First-principles data

1. Cu₃TaAs₂I₂ [Cmm2], at a pressure of 6 GPa: DFT (r2SCAN) volume per atom 22.0 A^3/atom
2. PF₅ [P6₃/mmc], with the lattice vectors of AsF₅: r²SCAN+D3(BJ) calculated bandgap energy 8.39 eV
3. SnSiGe₂ [P-4m2]: SCAN (remark: doubtful: it includes the strain energy of another functional's geometry) E_f 0.08 eV per atom
4. CaIn₂AsP [P6₃mc]: LAK average electron effective mass 0.25 mₑ
5. hcp Co, -0.8% biaxial strain parallel to (0001): DFT (r2SCAN) total magnetic moment per atom 1.76 μB/atom; vs expt.: unstrained Co (P63/mmc): saturation moment per atom = 1.72 μB (single crystal, Magnetization curves down to 2.4 K)
6. Ba₂SbPO₆ [Fm-3m]: PBE0@PBE calculated lowest direct bandgap 4.890 eV
7. cubic Laves phase LuAl₂ [Fd-3m], with the lattice vectors of ScAl₂: DFT (PBE) lowest ω_opt(Γ) (< 0 if imaginary) 120.6 cm-1
8. KO₃Br [R3m]: DFT (r2SCAN) average electron effective mass 0.83 mₑ
9. CdZnS₂ [P-4m2], at a pressure of 4.5 GPa: HSEsol calculated lowest direct bandgap 2.642 eV
10. Hf₃SnO₈ [Pmm2]: DFT (PBE) cell length a 3.572 Å, b lattice parameter 7.239 Å, c-axis length 5.313 Å, mass per unit volume 9.455 g/cc, ⟨dNN⟩ 2.048 Å, min. Hf–1NN distance 2.043 Å
11. Ge₇Si₃ [R3m], (11-20) plane strained biaxially by +1%, remaining dimensions unchanged: DFT (PBE) ΔE vs. the undeformed cell 2.148 meV per atom, average in-plane normal stress (+ tensile, − compressive) 1.670 GPa
12. monoclinic NaNiO₂: DFT (PBE) lowest ω_opt(Γ) (< 0 if imaginary) 179.5 cm-1
13. Sn₂Si₃ [C2/m], applied [001]–[010] shear of +1.2%: DFT (r2SCAN) ⟨dNN⟩ 2.453 Å, min. Sn–1NN distance 2.570 Å, first-shell Sn bond distance (max.) 2.798 Å
14. Sn₃S₅Se [P3m1], -1.5% biaxial strain parallel to (0001): HSE06@PBE calculated lowest direct bandgap 1.943 eV
15. ScFe₆Sn₆ [P6/mmm]: DFT (PBE) cell length a 5.374 Å, c-axis length 8.902 Å
16. Ta2NbV3N6 [P-6], +1% biaxial strain in the (0001) plane: DFT (r2SCAN) volume per atom 10.7 A^3/atom